Computed values

FrKGaAgCl6 [F-43m] / r²SCAN / volume: 26.7 Å³/atom
MgTi3Ru4 intermetallic [R-3m] / r2SCAN+SOC / volume: 14.4 Å³/atom
FeCu2 intermetallic [Fmmm], +0.75% (001) biaxial strain / EAM (force field) (remark: not the ground state) / volume: 12.0 Å³/atom
magnesium cobalt nickel oxide (MgCoNi3O8) [R-3m], +3% (11-20) biaxial strain / GGA-PBEsol / volume: 10.5 Å³/atom
NO3Sr2Ta [Immm], under an applied pressure of 4 GPa / HSE / volume: 14.3 Å³/atom
HgZn2Cd2STe4 [P1], P1 order with 50% unlike pairs / r²SCAN / volume: 30.3 Å³/atom
Ag6AsPS6 [R3] / GGA-PBEsol / volume: 20.3 Å³/atom
calcium magnesium rhodium silicide (CaMgRh2Si2) [P-3m1] / r²SCAN / volume: 17.6 Å³/atom
VPtS4 [Cm], spins parallel / DFT-LDA (remark: doubtful) / volume: 17.2 Å³/atom
tungsten nitride (WN) [P63mc], +1.6% (0001) biaxial strain / GGA-PBEsol / volume: 10.2 Å³/atom; vs lab value: unstrained WN (P-6m2): volume = 10.23 Å³/atom (diffraction)
yttrium scandium tin carbide (YSc2SnC) [P4/mmm] / r2SCAN-L / volume: 20.1 Å³/atom
ScCr2Ge2 [I4/mmm], -1.5% biaxial strain in the (001) plane / r²SCAN / volume: 16.5 Å³/atom
CaLa2CoBi intermetallic [Imma], +1% (001) biaxial strain / SevenNet-l3i5 (machine-learned potential) / volume: 31.5 Å³/atom
Rh6SbTa [P4/mmm] / r²SCAN / volume: 14.8 Å³/atom
ordered AgScTe1.5Se0.5 [Pc] / PET-OMAD-S (machine-learned potential) / volume: 31.0 Å³/atom
BaPbTi2O6 [Pmm2] / SevenNet-l3i5 (machine-learned potential) (remark: doubtful: it relaxed to a cell whose proportions differ from the given one's by over 8%) / volume: 14.2 Å³/atom